Ga7P2As4Sb in R3m, no. 160 | HSE | calculated direct band gap 0.502 eV | hole eff. mass (directional harmonic avg.) 0.203 m0
GaY5N6 in P2/m, no. 10 | HSE | calculated direct band gap 1.438 eV | hole eff. mass (directional harmonic avg.) 0.421 m0
scandium orthoaluminate (ScAlO3) in P21/m, no. 11 | mTASK | calculated direct band gap 6.778 eV
zinc aluminum telluride (ZnAl2Te4) in I-4, no. 82 | HSE06@PBE | calculated direct band gap 2.436 eV
ordered SnS0.25Se1.75 in P3m1, no. 156 | optB88-vdW | calculated direct band gap 0.921 eV
CuCNS in P63mc, no. 186 | HSE | calculated direct band gap 3.638 eV; vs experimental value: CuCNS (rhombohedral beta-CuCNS, R3m): smallest direct gap = 3.84 eV (film, UV-vis absorption)
Ga3In3Sc2N8 in P3m1, no. 156 | GGA-PBEsol | calculated direct band gap 0.600 eV
ordered Cd0.25Hg0.75O in Pm, no. 6 | HSEsol+SOC | calculated direct band gap 2.042 eV